Computed values

Crystal	Case	Method	Result	experiment
hexagonal zinc sulphide	-1.2% uniaxial strain along [11-20]	PBEsol on HSE06 bands with spin–orbit coupling	300 K electron mobility averaged over x, y and z 441.1 cm²/(V s); electron mobility along the stress direction at 300 K 422.8 cm²/(V s); mean transverse electron mobility (⊥ to the loading axis, 300 K) 450.2 cm²/(V s); p-type carrier mobility at 300 K (orientational average) 50.96 cm²/(V s); hole mobility along the stress direction at 300 K 91.61 cm²/(V s); 300 K mobility of holes averaged over directions perpendicular to the stress 30.64 cm²/(V s)	unstrained ZnS (phase not stated): hole mobility 10 cm²/(V s) (300 K, high-purity); unstrained ZnS (zincblende, F-43m): electron mobility 0.014 m²/(V s) (293 K)
B1 lead(II) sulfide	+2% biaxial strain in the (111) plane	DFT (LDA)	V/N 25.4 Å³/atom	unstrained PbS (Fm-3m): volume 26.06 Å³/atom (250 K, diffraction)